rocksalt cobaltous oxide by r2SCAN → calculated E$_{gap}$ 0.9 eV
alpha-molybdic anhydride by r2SCAN+rVV10 (remark: without LO-TO splitting) → highest phonon wavenumber at q = 0 (without LO–TO splitting) 1058 cm-1; vs measured: highest zone-centre phonon 995 cm⁻¹ (α, orthorhombic, powder, Raman-active modes only, Raman scattering)
Rb3Sb2Br9 (P-3m1), on the r2SCAN+rVV10 structure by QSGW with the vertex → calculated E$_{gap}$ 3.4 eV; vs measured: optical gap 2.48 eV
m-gallium monotelluride, on the r2SCAN+rVV10 structure by B3LYP (remark: it relaxed far from the starting structure) → calculated E$_{gap}$ 2.0 eV; vs measured: band gap 1.8 eV (layered, 0 K)
zirconium tin carbide MAX phase by PBEsol → volume per atom 18 A^3/atom
orthorhombic Ba$_3$Er$_2$P$_4$S$_{16}$ (No. 60), on the r2SCAN structure by DD-r2SCANH (remark: 4f levels left out) → calculated minimum vertical gap between the valence and conduction bands 4.12 eV
α-CsCl (Pm-3m) by RPBE → ΔH$_f$ -1.9 eV atom⁻¹; vs measured: formation enthalpy -442.8 kJ/mol (298 K)
calcite-type gallium orthoborate (No. 167) by revPBE → a-axis lattice constant 4.651 angstrom, unit-cell parameter c 14.575 angstrom; vs measured: a = 4.571, c = 14.192 Å (single crystal, 293 K, single-crystal X-ray diffraction)
half-Heusler yttrium platinum antimonide by PBE0 → calculated E$_{gap}$ 1.5 eV; vs measured: band gap 0.16 eV (high-temperature resistivity)
cubic ZrIr (No. 221) by HSEsol → ΔH$_f$ -0.9 eV atom⁻¹
B1 magnesium monosulfide by r2SCANh → TO phonon frequency at Γ 237 cm-1; vs measured: zone-centre TO phonon 237 cm⁻¹ (NaCl type)
chalcanthite (CuSO$_4$·5H$_2$O) by vdW-DF2 → total magnetic moment per atom 0.0 μB/atom